Simulation summary

ordered ZnSnS1.5Se0.5 [Cm] by DFT-LDA => calculated band gap 0.6 eV
Rb2Al2SiGe [Amm2] by r2SCAN meta-GGA (remark: doubtful: two programs disagree under PBEsol) => lattice constant b 4.270 Å, lattice constant c 7.391 Å
L12 ZrRh3 [Pm-3m], +1.2% biaxial strain in the (111) plane by HSE03 => calculated band gap 0.0 eV
ordered Sc0.875Al0.125N [Cmmm] by PET-OMat-S (machine-learned potential) => lowest optical phonon at the zone centre (negative if imaginary) 165.0 cm⁻¹, mean lattice thermal conductivity at 300 K 12.24 W/(m K), mean lattice thermal conductivity at 300 K with a single isotope of each element 12.24 W/(m K)
Ir2NiPt2 [R-3m] by PET-OMat-S (machine-learned potential) => energy of formation 0.0 eV/atom
FrAgCu2Se2 [C2/m], biaxial ε∥ = +2%, (010) plane by HSE06 hybrid DFT => calculated smallest direct gap 2.667 eV
V2ZnN [P63/mmc], on the lattice of Ti2ZnN by SG4 => density of states within about 0.2 eV of the Fermi level 0.679 states/eV per atom
BTaO4 [F-43m] by DFT-LDA => volume 18 Å³/atom; vs observed: BTaO4 (I41/amd): volume = 8.82 Å³/atom (diffraction)
ordered CuS0.5Te0.5 [R3m] by r2SCAN meta-GGA => density of states within about 0.2 eV of the Fermi level 0.798 states/eV per atom, mean Fermi velocity 4.623 10⁵ m/s
TiNi4Ga [Cmmm] by DFT-LDA => energy of formation -0.3 eV/atom
LuAuGe [P63mc], -2% uniaxial strain parallel to [1-100] by optB88-vdW => density of states within about 0.2 eV of the Fermi level 0.181 states/eV per atom
V3SnN [Pm-3m] by HSE06 hybrid DFT => volume 13 Å³/atom